DFT results

We ran rev-vdW-DF2 on WCoNi2 (Pmmm) (remark: not the ground state; doubtful: it includes the strain energy of another functional's geometry) and found that its heat of formation is 0.05 eV per atom.
We ran DFT-PBE on rhombohedral LiFe₆Ge₃Si (No. 160) and found that its heat of formation is -0.19 eV per atom.
We ran rSCAN on monoclinic Ga₄PAs₃ (No. 8) and found that its heat of formation is -0.47 eV per atom.
We ran DFT (LDA) on orthorhombic CuIn₃ (No. 71) (remark: doubtful: it includes the strain energy of another functional's geometry) and found that its heat of formation is 0.10 eV per atom.
We ran r²SCAN+rVV10 on Ti2PtPdSi2 (Pmn21) (remark: doubtful: it includes the strain energy of another functional's geometry) and found that its heat of formation is -0.99 eV per atom.
When α-MoSi2 (I4/mmm) is calculated with PET-OMAD-S (machine-learned potential), the heat of formation is -0.60 eV per atom. When it is measured, the formation enthalpy is -132 kJ/mol (298 K, Knudsen effusion).
We ran DFT-PBEsol on tetragonal BaSr₂Ti₃O₉ (No. 123) and found that its heat of formation is -3.26 eV per atom.
We ran DFT-PBE on trigonal SnPbS₄ (No. 156) (remark: doubtful: it includes the strain energy of another functional's geometry) and found that its heat of formation is -0.13 eV per atom.